{"formula": "RuIr", "sg": "R-3m", "xc": "PET-OMat-S (machine-learned potential)", "E_form [eV atom⁻¹]": 0.0}
{"formula": "G-phase Ti6Ni16Ge7", "xc": "PET-OMat-S (machine-learned potential)", "E_form [eV atom⁻¹]": -0.5}
{"formula": "Mo3SeS5", "case": "atomically thin sheet", "xc": "PET-MAD-S 1.6 (machine-learned potential)", "E_form [eV atom⁻¹]": -1.0}
{"formula": "Ti3Zn3N", "sg": "Fd-3m", "xc": "MACE-MPA-0 (machine-learned potential)", "E_form [eV atom⁻¹]": -0.7}
{"formula": "In2GaSe3", "sg": "P1", "case": "sheet, 1 layer", "xc": "PBE+D3(BJ)", "E_form [eV atom⁻¹]": -0.4}
{"formula": "kieserite-type MgH2SeO5", "sg": "C2/c", "lab value": "MgH2SeO5 (phase not stated): formation enthalpy = -1294.4 kJ/mol (298 K)", "xc": "DFT (PBE)", "E_form [eV atom⁻¹]": -1.3}
{"formula": "Ti4NbAl2C3", "sg": "R3m", "xc": "DFT (PBE)", "remark": "doubtful: it includes the strain energy of another functional's geometry", "E_form [eV atom⁻¹]": -0.8}
{"formula": "Sn2Ge3Si3", "sg": "Cm", "xc": "DFT (PBEsol)", "E_form [eV atom⁻¹]": 0.1}
{"formula": "Ba2SrTi3O9", "sg": "Cmmm", "xc": "DFT (PBE)", "E_form [eV atom⁻¹]": -3.1}
{"formula": "Cs2Hg2Sb2Se3S3", "sg": "Cm", "xc": "LAK", "remark": "doubtful: it includes the strain energy of another functional's geometry", "E_form [eV atom⁻¹]": -0.5}
{"formula": "frohbergite (iron ditelluride)", "lab value": "formation enthalpy = -17.2 kcal/mol, or -0.249 eV/atom (298 K)", "xc": "DFT (PBEsol)", "remark": "doubtful", "E_form [eV atom⁻¹]": -0.3}
{"formula": "GeSiO4", "sg": "I41md", "xc": "TPSS", "remark": "doubtful: it includes the strain energy of another functional's geometry", "E_form [eV atom⁻¹]": -2.2}
{"formula": "BaTa3O6", "sg": "R3m", "xc": "DFT (PBEsol)", "E_form [eV atom⁻¹]": -2.3}
{"formula": "Pt3Pd2Ni3Si4", "sg": "Pm", "xc": "r2SCAN meta-GGA", "remark": "doubtful: it includes the strain energy of another functional's geometry", "E_form [eV atom⁻¹]": -0.6}
{"formula": "CaMgO4", "sg": "P21/c", "xc": "DFT-LDA", "remark": "doubtful: it includes the strain energy of another functional's geometry", "E_form [eV atom⁻¹]": -2.1}
{"formula": "hafnium titanate", "sg": "Pc", "lab value": "HfTiO4 (orthorhombic alpha-PbO2 type, disordered, Pbcn): formation enthalpy = -2034 kJ/mol (powder, 298 K, oxide-melt solution calorimetry with tabulated oxide enthalpies)", "xc": "DFT (PBEsol)", "E_form [eV atom⁻¹]": -3.3}